DFT results

Within r2SCAN meta-GGA, indium aluminum phosphide (InAlP<sub>2</sub>) (P-4m2) (+2% uniaxial deformation along [001]) is found to have a calculated smallest direct gap of 2.145 eV. Experimentally, In0.5Al0.5P (zincblende random alloy, F-43m) has a smallest direct gap of 2.6 eV (film, low-temperature optical absorption).

A two-dimensional (2D) nanosheet of tin platinum sulfide (SnPtS<sub>4</sub>) (under an in-plane biaxial strain of +2%) was studied in PW91, where its calculated smallest direct gap equals 1.703 eV.

SiC (R-3m) was studied in HSE03, where its calculated smallest direct gap equals 2.455 eV. Experiment gives SiC (cubic, F-43m) a smallest direct gap of 6.0 eV (300 K).

cubic PbTiO3 (Pm-3m) was studied in r2SCANh, where its calculated smallest direct gap equals 2.626 eV.

gallium aluminum arsenide (GaAl<sub>2</sub>As<sub>3</sub>) (I-4m2) was studied in HSE06@PBE, where its calculated smallest direct gap equals 2.020 eV.

WMoSe<sub>2</sub>Te<sub>2</sub> (P-6m2) was studied in HSE06 hybrid DFT, where its calculated smallest direct gap equals 0.716 eV.

Al<sub>2</sub>AsSb (P3m1) (+2% [1-100] uniaxial strain, lateral dimensions fixed) was studied in PBE+D3(BJ), where its calculated smallest direct gap equals 0.404 eV.

SiO<sub>2</sub> (P6<sub>2</sub>22) was studied in PBEsol+D3, where its calculated smallest direct gap equals 5.757 eV. Experiment gives SiO2 (P42/mnm) an optical gap of 8.75 eV (single crystal, 290 K, optical absorption threshold).

Ga4Se3S (P3m1) was studied in PBE+D3(BJ), where its calculated smallest direct gap equals 0.910 eV.

TiGeN<sub>2</sub>O (Cc) (shear strain of +1.5% between the [001] and [100] directions) was studied in GLLB-SC, where its calculated smallest direct gap equals 4.550 eV.

rhombohedral WS<sub>2</sub> (+1.6% uniaxial deformation along [11-20]) was studied in DFT-LDA, where its calculated smallest direct gap equals 1.821 eV. As measured, unstrained WS2 (3R, R3m) has a smallest direct gap of 2.06 eV (77 K, A exciton transition energy, exciton binding not added).

HgPbSTe (R3m) (at a pressure of 2 GPa) was studied in r2SCAN meta-GGA, where its calculated smallest direct gap equals 0.484 eV.

cubic perovskite CsCaF<sub>3</sub> (Pm-3m) (shear strain of +3.38% between the [110] and [001] directions) was studied in PBE0@PBE, where its calculated smallest direct gap equals 10.12 eV.

Within DFT (PBE), a two-dimensional (2D) nanosheet of B<sub>2</sub>PN (uniaxial strain ε<sub>xx</sub> = +1.6%, x ∥ shortest lattice vector) is found to have a calculated smallest direct gap of 2.128 eV.

NaLiSiH<sub>6</sub> (F-43m) (-0.5% uniaxial deformation along [111]) was studied in GW (G0W0 from PBE), where its calculated smallest direct gap equals 4.241 eV.

Si<sub>2</sub>GeO<sub>6</sub> (C2) (+3% (001) biaxial strain) was studied in DFT-LDA, where its calculated smallest direct gap equals 4.517 eV.

hafnium tin carbide (HfSnC<sub>2</sub>) (P3m1) was studied in HSE06@PBE, where its calculated smallest direct gap equals 1.945 eV.

Within GW (G0W0 from LDA), fluorite CdF2 (Fm-3m) (+2.4% biaxial strain in the (111) plane, other dimensions held) is found to have a calculated smallest direct gap of 6.071 eV. Experiment gives unstrained CdF2 (Fm-3m) a smallest direct gap of 8.4 eV.

Within HSE06 hybrid DFT, wurtzite CdS (P63mc) (+1.6% biaxial strain in the (0001) plane) is found to have a calculated smallest direct gap of 1.873 eV. Measurements on unstrained CdS (P63mc) find a band gap of 2.42 eV.

gallium aluminum nitride (GaAlN<sub>2</sub>) (P3m1) (-2.4% (11-20) biaxial strain) was studied in GW (G0W0 from PBE), where its calculated smallest direct gap equals 4.093 eV.

Within PW91, defect chalcopyrite CdAl<sub>2</sub>S<sub>4</sub> is found to have a calculated smallest direct gap of 2.980 eV. Experiment gives it a band gap of 4.2 eV (tetragonal, approximate).

Within DFT (PBEsol), Cd<sub>3</sub>In<sub>2</sub>GeO<sub>8</sub> (Cm) (-1% (001) biaxial strain) is found to have a calculated smallest direct gap of 0.530 eV.

GeBi<sub>2</sub>Sb<sub>2</sub>Te<sub>7</sub> (P-3m1) (+3% (0001) biaxial strain) was studied in HSE06@PBE (remark: doubtful: the step to a band edge, which was taken from another method's bands, may not hold here), where its calculated smallest direct gap equals 0.312 eV.

copper aluminum gallium oxide (Cu<sub>2</sub>AlGaO<sub>4</sub>) (Imm2) was studied in DFT-LDA, where its calculated smallest direct gap equals 1.413 eV.

MgGeO<sub>3</sub> (R32) (-2.4% (0001) biaxial strain) was studied in HSE06 hybrid DFT, where its calculated smallest direct gap equals 5.124 eV. As measured, unstrained MgGeO3 (Pbca) has an optical gap of 5.68 eV (polycrystal, 295 K, diffuse reflectance).

A two-dimensional (2D) nanosheet of tungsten molybdenum sulfide (WMoS<sub>4</sub>) was studied in rev-vdW-DF2, where its calculated smallest direct gap equals 1.763 eV.

Within WC, zinc-blende SiGe (F-43m) is found to have a calculated smallest direct gap of 1.502 eV.

Within GW (G0W0 from PBE), magnesium hafnium nitride (Mg<sub>4</sub>HfN<sub>4</sub>) (P-43m) is found to have a calculated smallest direct gap of 3.578 eV.

cesium bismuth fluoride (CsBiF<sub>6</sub>) (R-3) (+0.5% (0001) biaxial strain) was studied in PBE+D3, where its calculated smallest direct gap equals 2.913 eV.

cubic SrTiO<sub>3</sub> (+1.5% (001) biaxial strain) was studied in DFT-LDA, where its calculated smallest direct gap equals 2.066 eV. When unstrained SrTiO3 (perovskite, Pm-3m) is measured, the smallest direct gap is 3.75 eV (ellipsometry).

InB<sub>2</sub>N<sub>2</sub>P (P3m1) was studied in HSE06 hybrid DFT, where its calculated smallest direct gap equals 1.256 eV.

Within r2SCAN meta-GGA, barium palladium sulfide (BaPdS<sub>2</sub>) (Imma) (cell parameters taken from PbPdS<sub>2</sub>) is found to have a calculated smallest direct gap of 0.587 eV.